Crystal	Space group	Case	Method	Result	measured
hexagonal Mn₂SbBi(11-20) slab	P-6m2	t_film = 6.3 Å	WC	work function 4.17 eV	-
tetragonal Sr₂NbTiO₆	P4/mmm	-	GGA-PBE	atomic volume 12.9 Å^3/atom	-
tetragonal Fe₂Si(001) slab	I4/mmm	t_film = 4.4 Å	r²SCAN	net magnetic moment μ 1.60 Bohr magnetons per atom	-
tetragonal LaFeSi(100) slab	P4/nmm	t_film = 4.0 Å	r²SCAN+rVV10	work function 2.88 eV	LaFeSi (P4/nmm): work function 3.2 eV (powder)
trigonal In₂PAs(11-20) slab	P3m1	t_film = 4.2 Å	optB88-vdW	surface energy 0.54 J/m^2	-
monoclinic Rb₂KF₃	C2/c	-	GGA-PBEsol	bulk modulus K 30 GPa	-
hexagonal LiCuS(11-20) slab	P6₃/mmc	t_film = 3.9 Å	SevenNet-0 (machine-learned potential)	surface energy 0.34 J/m^2	-
tetragonal Ga₃N₂As(100) slab	I-4m2	t_film = 5.3 Å	GGA-PBE	average nearest-neighbor distance ⟨d_NN⟩ 2.034 Å; extent of the slab's atomic coordinates along the surface normal 4.589 Å; closest atom–atom distance 1.938 Å	-
HfGeSi4N8	Pm	-	GFN1-xTB (tight binding)	theoretical energy band gap 2.12 eV	-
InGa3N4	P63mc	neutral Ga vacancy, 32-atom cell, from the pure elements	GGA-PBE	energy of formation 6.74 eV	-
cubic FeTi₂O₄	Fd-3m	-	GGA-PBEsol	atomic volume 10.6 Å^3/atom	-
wurtzite ZnS	P63mc	(10-10) surface, 13.3 Å film	GGA-PBE	E_vac − E_VBM 6.01 eV	ZnS (phase not stated): ionisation energy 7.6 eV
hexagonal KMgAs(11-20) slab	P6₃mc	t_film = 8.9 Å	HSE06@PBE	electron affinity (EA) 1.88 eV	-
hexagonal Mn₄SbAs₃	P-6m2	-	PET-OMat-S (machine-learned potential)	Debye temperature Θ_D from the average sound velocity 290.5 K	-
HfSnGe2O8	P2/m	-	MACE-MPA-0 (machine-learned potential)	bulk modulus K 194 GPa	-
diamond-cubic Ge(110) slab	Fd-3m	4.0 Å slab, dangling bonds saturated with H	GGA-PBEsol	electron affinity (EA) 3.09 eV	-